Computed values

mBJ gives wurtzite copper monochloride (ε_[11̄00] = -2%, uniaxial) a computed direct gap Eg,dir of 1.714 eV. Experiment gives unstrained CuCl (F-43m) a band gap of 3.35 eV.

Stillinger-Weber (force field) predicts that rhombohedral CdZn₄S₄Se (space group R3m) (shear strain of +2.25% between the [11̄00] and [0001] directions) has a strain energy of 0.901 meV/atom and a τ of 0.603 GPa.

PET-OMAD-S (machine-learned potential) gives alpha-germanium(II) telluride (biaxial ε∥ = -1.6%, (101̄0) plane) a mean atomic volume of 26.0 Å^3/atom. As measured, unstrained GeTe (Fm-3m) has a volume of 27.27 Å³/atom (diffraction).

SevenNet-l3i5 (machine-learned potential) gives cubic hafnium(IV) silicate (HfSiO₄) (space group F4̄3m) (biaxial ε∥ = -1%, (001) plane) (remark: without LO-TO splitting) a highest phonon wavenumber at q = 0 (without LO–TO splitting) of 1060 cm^-1. Experiment gives unstrained HfSiO4 (I41/amd) a highest zone-centre phonon of 1018 cm⁻¹ (Raman spectroscopy).

non-SCC DFTB (tight binding) gives 21R-carborundum a bulk modulus K of 198 GPa. When SiC (β (cubic), F-43m) is measured, the bulk modulus is 210 GPa.

PET-OMAD-S (machine-learned potential) gives orthorhombic GeSiCSn (space group Pmm2) (pressurized to 1.5 GPa) a mean atomic volume of 17.8 Å^3/atom.

GGA-PBEsol gives CdHgSeTe (space group P3m1) (-1% uniaxial strain along [0001]) a mean transverse normal strain of 0.303 %.

MACE-MPA-0 (machine-learned potential) predicts that cubic ordered Si₀.₅Sn₀.₅ (space group Pm3̄m) has a mean atomic volume of 21.4 Å^3/atom.